Q: What does r2SCAN+rVV10+SOC give for GaLiK$_2$As$_2$ (space group Cmce)?
A: The volume is 24 Å³/atom.
As measured, GaLiK2As2 (Cmce) has a volume of 24.63 Å³/atom (diffraction).

Task: estimate the HISS result for Ru$_6$TaTi$_5$ (space group Immm).
Answer: calculated band gap 0.0 eV

Q: What does PBEsol+DMFT give for Ti2TaVN2 (space group P4mm)?
A: The calculated band gap is 0.0 eV.

Task: estimate the hybrid DFT (HSE06) result for Sc$_2$Se (10-10) (space group P6$_3$/mmc) (9.2 Å film) (remark: doubtful: it includes the strain energy of another functional's geometry).
Answer: surface energy 1.1 J/m2